| Formula | Space group | Case | experiment | Functional | Result |
|---|---|---|---|---|---|
| monoclinic GePd₅ | C2/m | - | - | DFT-PBEsol | volume per atom 14.6 Å3/atom |
| orthorhombic Al₄Mo₂Pt₂Ta | C222 | at 4 GPa | - | DFT-PBEsol | mean density of states in a window of roughly ±0.2 eV centred on EF 0.790 states/eV per atom |
| triclinic C₄H₁₀Br₂CuN₁₀ | P1̄ | at 2 GPa | C4H10Br2CuN10 (P-1) at ambient pressure: volume = 11.06 Å³/atom (295 K, diffraction) | rVV10 | volume per atom 10.0 Å3/atom |
| orthorhombic Cu₂S₄SnZn | Ama2 | - | Cu2S4SnZn (I-4): volume = 20.02 Å³/atom (293 K, diffraction) | PET-MAD-S 1.6 (machine-learned potential) | volume per atom 20.0 Å3/atom |